Computed values

TiHfCN (P4/mmm) by DFT-PBEsol => E_f -1.45 eV/atom
L12 NbRh3 by DFT-PBEsol => volume per atom 14.2 A^3/atom [experiment: volume = 14.34 Å³/atom (diffraction)]